DFT results

WC run on lithium copper titanium sulfide (LiCuTi4S8) (space group F-43m, cubic), +2% uniaxial strain along [111], other dimensions held (remark: doubtful) finished: density of states N(E) averaged over approximately EF ± 0.4 eV = 0.497 states/eV per atom
DFT-r2SCAN run on intermetallic Nb2MoRu9 (space group P4/mmm, tetragonal), at 6 GPa finished: density of states N(E) averaged over approximately EF ± 0.4 eV = 0.965 states/eV per atom
PBE+D3(BJ) run on B2NP (space group P3m1, trigonal) finished: density of states N(E) averaged over approximately EF ± 0.4 eV = 0.222 states/eV per atom
DFT (LDA) run on 1T'-MoTe2 finished: density of states N(E) averaged over approximately EF ± 0.4 eV = 0.373 states/eV per atom
WC run on RbTa2O5 (space group Cmmm) finished: density of states N(E) averaged over approximately EF ± 0.4 eV = 0.178 states/eV per atom
DFT (LDA) run on In3PSb2 (space group Cmcm) (remark: doubtful: the cells may differ in a second way, such as a distortion that only some of them made, so their differences needn't come from the stated change) finished: density of states N(E) averaged over approximately EF ± 0.4 eV = 0.459 states/eV per atom
vdW-DF2 run on Ge2Ni11Te4 (space group P4mm, tetragonal), at 4 GPa finished: density of states N(E) averaged over approximately EF ± 0.4 eV = 0.687 states/eV per atom
PBE+D3(BJ) run on ordered NbWS3.5Se0.5 (space group Pm, monoclinic), -2.4% uniaxial strain along [100] (remark: doubtful) finished: density of states N(E) averaged over approximately EF ± 0.4 eV = 0.449 states/eV per atom
rVV10 run on TiHf3Se4Te4 (space group P3m1) finished: density of states N(E) averaged over approximately EF ± 0.4 eV = 0.294 states/eV per atom
DFT-r2SCAN run on ordered Hf0.5Ti0.5WO4 (space group P2/m, monoclinic), +1.2% biaxial strain in the (001) plane finished: density of states N(E) averaged over approximately EF ± 0.4 eV = 0.544 states/eV per atom, total energy per atom referenced to zero strain = 2.669 meV atom⁻¹, average in-plane stress (tensile positive) = 3.054 GPa
GFN1-xTB (tight binding) run on TaW2ZrS8 (space group Pmm2) finished: density of states N(E) averaged over approximately EF ± 0.4 eV = 0.501 states/eV per atom, polycrystalline shear modulus in the Voigt-Reuss-Hill approximation = 23.70 GPa, Young's modulus (Voigt–Reuss–Hill average) = 62.57 GPa, Poisson's ratio from the Hill-averaged bulk and shear moduli = 0.320
DFT-PBEsol run on lead hafnium niobium oxide (Pb3HfNb2O9) (space group Cmmm, orthorhombic), -3% biaxial strain in the (001) plane, other dimensions held finished: density of states N(E) averaged over approximately EF ± 0.4 eV = 0.290 states/eV per atom, total energy per atom referenced to zero strain = 39.48 meV atom⁻¹, average in-plane stress (tensile positive) = -16.68 GPa
DFT (LDA) run on intermetallic Li7Sn2 (space group Cmmm, orthorhombic), +1% uniaxial strain along [010] finished: density of states N(E) averaged over approximately EF ± 0.4 eV = 0.167 states/eV per atom
DFT (LDA) run on Hf2ZrNbO8 (space group Pmm2) (remark: doubtful) finished: density of states N(E) averaged over approximately EF ± 0.4 eV = 0.257 states/eV per atom
DFT-PBE run on platinum nickel silicide (PtNi3Si4) (space group Cmc21, orthorhombic), +1.6% uniaxial strain along [010] finished: density of states N(E) averaged over approximately EF ± 0.4 eV = 0.315 states/eV per atom, total energy per atom referenced to zero strain = 1.769 meV atom⁻¹, stress along the uniaxial loading direction (positive for tension) = 2.749 GPa
DFT-PBEsol run on CoZn5O6 (space group P3m1) (remark: doubtful) finished: density of states N(E) averaged over approximately EF ± 0.4 eV = 0.182 states/eV per atom, spin polarisation near the Fermi level = -81.54 %
DFT (LDA) run on calcium ruthenium oxide (Ca2RuO4) (space group Cmce, orthorhombic), +2% biaxial strain in the (001) plane finished: density of states N(E) averaged over approximately EF ± 0.4 eV = 0.467 states/eV per atom, spin polarisation near the Fermi level = -12.56 %, largest local spin magnetic moment μ_spin = 0.731 μB [measured: Ca2RuO4 (Pbca): ordered moment = 1.3 μB (for Ru, by neutron diffraction, on a powder)]
DFT (LDA) run on rhenium molybdenum tungsten oxide (ReMoWO9) (space group P3m1, trigonal) finished: density of states N(E) averaged over approximately EF ± 0.4 eV = 0.130 states/eV per atom
DFT-PBEsol run on hexagonal Mg2Ni finished: density of states N(E) averaged over approximately EF ± 0.4 eV = 0.493 states/eV per atom
DFT (LDA) run on AsB3Ga3N5 (space group P3m1, trigonal) (remark: doubtful) finished: density of states N(E) averaged over approximately EF ± 0.4 eV = 0.113 states/eV per atom
DFT (LDA) run on ordered Si0.5Ge0.25Sn0.25 (space group Cm, monoclinic), -3.6% uniaxial strain along [100], other dimensions held finished: density of states N(E) averaged over approximately EF ± 0.4 eV = 0.134 states/eV per atom, total energy per atom referenced to zero strain = 14.28 meV atom⁻¹, stress along the uniaxial loading direction (positive for tension) = -5.436 GPa
DFT (LDA) run on Ge4Mo2Si4TaW (space group Imm2, orthorhombic) finished: density of states N(E) averaged over approximately EF ± 0.4 eV = 0.301 states/eV per atom
PBE+D3(BJ) run on ZrMo2ReS8 (space group P3m1), +1.2% biaxial strain in the (0001) plane (remark: doubtful) finished: density of states N(E) averaged over approximately EF ± 0.4 eV = 0.280 states/eV per atom
DFT-r2SCAN run on intermetallic Ti5Ga4 (space group P63/mcm, hexagonal) finished: density of states N(E) averaged over approximately EF ± 0.4 eV = 0.989 states/eV per atom
DFT-PBEsol run on ordered NiSi0.25Ge0.75 (space group Pmn21, orthorhombic), +1.5% uniaxial strain along [001] finished: density of states N(E) averaged over approximately EF ± 0.4 eV = 0.312 states/eV per atom, stress along the uniaxial loading direction (positive for tension) = 1.488 GPa
PBE+D3(BJ) run on MoReS3Se (space group P3m1), +3.6% biaxial strain in the (0001) plane, other dimensions held (remark: doubtful) finished: density of states N(E) averaged over approximately EF ± 0.4 eV = 0.476 states/eV per atom, spin polarisation near the Fermi level = 12.29 %
PW91 run on B2 PtHf (space group Pm-3m) finished: density of states N(E) averaged over approximately EF ± 0.4 eV = 0.839 states/eV per atom
DFT-PBE run on CdGe4Ni3O8 (space group Pm, monoclinic) (remark: not the ground state) finished: density of states N(E) averaged over approximately EF ± 0.4 eV = 0.311 states/eV per atom, spin polarisation near the Fermi level = -65.54 %, largest local spin magnetic moment μ_spin = 1.490 μB
MS2 run on cadmium cobalt oxide (CdCoO2) (space group Pmmm, orthorhombic) finished: density of states N(E) averaged over approximately EF ± 0.4 eV = 0.657 states/eV per atom, largest local spin magnetic moment μ_spin = 2.609 μB
DFT (LDA) run on ordered Hf0.25Ti0.75Si (space group Pmn21, orthorhombic), -1% biaxial strain in the (001) plane (remark: doubtful: the average over energy may be far from the value at the Fermi level itself, and can even change the other way) finished: density of states N(E) averaged over approximately EF ± 0.4 eV = 0.355 states/eV per atom
DFT-PBE run on Mn2Nb Laves phase, -0.5% uniaxial strain along [11-20] finished: density of states N(E) averaged over approximately EF ± 0.4 eV = 1.465 states/eV per atom, spin polarisation near the Fermi level = 0.48 %, largest local spin magnetic moment μ_spin = 0.577 μB, total energy per atom referenced to zero strain = 0.200 meV atom⁻¹, stress along the uniaxial loading direction (positive for tension) = -0.952 GPa
LAK run on niobium arsenide (Nb5As6) (space group P63/mcm, hexagonal) finished: density of states N(E) averaged over approximately EF ± 0.4 eV = 0.565 states/eV per atom